Computed values

formula; symmetry; system; experiment; functional; remark; result
WO3; P4/nmm; -; -; GGA-PBEsol; doubtful; directionally averaged hole effective mass (harmonic mean) 1.659 mₑ
InGaO3; #12; -; -; GGA-PBE; doubtful; directionally averaged hole effective mass (harmonic mean) 0.667 mₑ
InTe; P-6m2; +1.5% biaxial strain in the (0001) plane, other dimensions held; unstrained InTe (tetragonal, I4/mcm): hole mass 0.26 m_e; r²SCAN; -; directionally averaged hole effective mass (harmonic mean) 0.112 mₑ
TiSnO4; #30; -; -; rSCAN; doubtful; directionally averaged hole effective mass (harmonic mean) 2.266 mₑ
Sc2BN3; #156; -; -; WC; -; directionally averaged hole effective mass (harmonic mean) 1.833 mₑ
Y6InBN8; #12; -; -; DFT-LDA; -; directionally averaged hole effective mass (harmonic mean) 0.505 mₑ
cadmium metastannate (CdSnO3); #12; -1% biaxial strain parallel to (010); -; GGA-PBEsol; doubtful; directionally averaged hole effective mass (harmonic mean) 2.550 mₑ
cubic cesium lead bromide; #221; +1.5% [110] uniaxial strain; unstrained CsPbBr3 (Pnma): hole mass 0.26 m_e (angle-resolved photoelectron spectroscopy); r²SCAN; -; "directionally averaged hole effective mass (harmonic mean) 0.177 mₑ; strain energy per atom 0.440 meV per atom; uniaxial stress (tension positive) 0.249 GPa"